Calculated properties

We ran r2SCAN+D3(BJ) on 2H-aluminum phosphide (at 1.5 GPa) and found that its frequency of the lowest Γ-point optical mode (negative values denote imaginary frequencies) is 107.5 cm-1 and its average high-frequency dielectric constant is 7.368. Experiment gives AlP (F-43m) at ambient pressure an electronic permittivity of 7.5 (300 K).

We ran DFT (PBEsol) on orthorhombic InAl₂As₃ (C222) ([010] axis strained uniaxially by +1.6%) and found that its longest Al bond length in the first coordination shell is 2.487 Å and its mean lateral strain ε_lat is -0.540 %.

We ran DFT (PBEsol) on monoclinic Ni₄Cd₃Si₃ (Pm) (+1.6% biaxial strain parallel to (100)) and found that its V/N is 14.7 Å3/atom.

We ran DFT-LDA on rhombohedral ordered SnS₁.₇₅Se₀.₂₅ (R3m) and found that its bulk modulus K is 44 GPa.

We ran DFT (PBEsol) on thortveitite-type In2Ge2O7 (C2/m) (-0.5% uniaxial strain along [001]) and found that its V/N is 13.0 Å3/atom. Experiment gives unstrained In2Ge2O7 (C2/m) a volume of 12.73 Å³/atom (300 K, diffraction).

When tetragonal FePtNi₃ (I4mm) (+2% biaxial strain parallel to (001)) is calculated with MS2, the near-Fermi-level density of states (DOS, window half-width ≈ 0.2 eV) is 0.903 states/eV per atom, the spin polarisation of the electronic states near the Fermi level is -61.03 % and the largest local spin magnetic moment μ_spin is 2.992 Bohr magnetons.

We ran DFT (PBEsol) on LiGa2 (P6/mmm) (remark: doubtful) and found that its crystallographic density Dx is 4.957 g/cc, its avg. NN distance rNN is 2.644 Å and its cell parameter a is 4.339 Å.

When hexagonal Rb₅AgSe₃ (P6̄2m) is calculated with PET-OMat-S (machine-learned potential) (remark: without LO-TO splitting), the highest phonon wavenumber at q = 0 (without LO–TO splitting) is 145 cm-1.

We ran PBE+U on triclinic NaLi₃Fe₄O₈ (P1̄) and found that its heat of formation is -1.91 eV atom⁻¹.

We ran DFT (PBE) on hexagonal LaFe₃Si₂ (P6/mmm) (ε_biax = +2.4% in the (0001) plane, all other strains zero) and found that its net spin moment is 0.00 μB per atom.

When triclinic Ba₃B₆Ge₂O₁₆ (P1̄) is calculated with DFT (PBEsol), the theoretical bandgap is 4.32 eV.

We ran GFN1-xTB (tight binding) on wurtzite indium nitride (+1% biaxial strain parallel to (0001)) and found that its V/N is 17.6 Å3/atom. Experiment gives unstrained InN (P63mc) a volume of 15.39 Å³/atom (diffraction).

We ran PET-MAD-S 1.6 (machine-learned potential) on Ta2Br (C2/m) and found that its frequency of the lowest Γ-point optical mode (negative values denote imaginary frequencies) is 36.61 cm-1.

We ran r2SCAN meta-GGA on monoclinic ordered Ta₀.₇₅Nb₀.₂₅C (C2/m) ([010] axis strained uniaxially by +0.8%) and found that its near-Fermi-level density of states (DOS, window half-width ≈ 0.2 eV) is 0.328 states/eV per atom, its energy relative to the unstrained structure is 1.108 meV per atom and its uniaxial stress σ (positive in tension) is 4.127 GPa.

When hexagonal Au₂Al (P6₃/mmc) is calculated with DFT-LDA (remark: doubtful: it includes the strain energy of another functional's geometry), the heat of formation is -0.31 eV atom⁻¹. In the lab, Au2Al (γ) shows a formation enthalpy of -104.7 kJ/mol, or -0.3617 eV/atom.

When monoclinic GaSbTe₃ (Cc) is calculated with PET-OMAD-S (machine-learned potential), the heat of formation is -0.12 eV atom⁻¹.

When orthorhombic VTiSi₂ (Cmmm) is calculated with r2SCAN meta-GGA, the heat of formation is -0.41 eV atom⁻¹.

We ran DFT (PBE) on orthorhombic Ba₂SrTi₃O₉ (Cmmm) and found that its theoretical bandgap is 1.79 eV.

When trigonal HgCd₃S₃Se (P3m1) is calculated with DFT (PBEsol), the V/N is 25.7 Å3/atom.

We ran r2SCAN meta-GGA on 4H-germanium carbide (P6₃mc) and found that its cell parameter a is 3.228 Å, its c lattice constant is 10.58 Å, its crystallographic density Dx is 5.889 g/cc, its avg. NN distance rNN is 1.977 Å, its shortest C–neighbor distance in the first coordination shell is 1.977 Å and its longest C bond length in the first coordination shell is 1.989 Å.

We ran revPBE+D3 on antifluorite lithium telluride and found that its V/N is 22.0 Å3/atom. In experiments on it, the volume is 22.93 Å³/atom (diffraction).

When trigonal RhCo₂ (P3̄m1) (-1% biaxial strain parallel to (0001)) is calculated with SevenNet-l3i5 (machine-learned potential), the V/N is 11.9 Å3/atom.

We ran SevenNet-l3i5 (machine-learned potential) on monoclinic NbPbSi₂Ge₄ (Pm) and found that its frequency of the lowest Γ-point optical mode (negative values denote imaginary frequencies) is 37.12 cm-1.

We ran r2SCAN meta-GGA on LiNiAsO4 (Pnma) and found that its largest local spin magnetic moment μ_spin is 1.700 Bohr magnetons.

We ran r2SCAN meta-GGA on cubic ThFe₂ (Fd3̄m) (remark: doubtful) and found that its bulk modulus K is 87 GPa.

We ran DFT (PBEsol) on cubic BaSrFeBiO₆ (F4̄3m) (at 2 GPa) (remark: not the ground state) and found that its largest local spin magnetic moment μ_spin is 2.300 Bohr magnetons.

We ran DFT (PBEsol) on rhombohedral ScInAl₂O₆ (R3) (-3% biaxial strain parallel to (0001)) (remark: doubtful) and found that its hole conductivity effective mass (directional harmonic mean) is 1.464 m₀.

When rhombohedral Zn₅S₃SeTe (R3m) is calculated with DFT-LDA, the ΘD (elastic) is 308.2 K.

We ran PBE0@PBE on monoclinic SnGe₇S₂Se₆ (Pm) (-1.6% biaxial strain parallel to (001)) and found that its theoretical Eg^dir is 1.816 eV.

We ran SevenNet-0 (machine-learned potential) on rhombohedral Sn₄ZnO₅ (R3̄m) and found that its frequency of the lowest Γ-point optical mode (negative values denote imaginary frequencies) is -166.8 cm-1.

We ran PBE+U on monoclinic EuNdC₅ (C2/c) and found that its V/N is 15.0 Å3/atom.

We ran DFT (PBEsol) on monoclinic ScIn₃Ga₂N₆ (Cm) and found that its cell parameter a is 12.51 Å, its b-axis length is 3.400 Å, its c lattice constant is 8.093 Å, its crystallographic density Dx is 6.129 g/cc, its avg. NN distance rNN is 2.020 Å and its interaxial angle β in the conventional cell is 105.2 degrees.